CaHPO4 (P1): calculated and measured properties

Volume. Calculations give 11.05 Å³/atom with r2SCAN meta-GGA. Measurements give 11.05 Å³/atom (diffraction).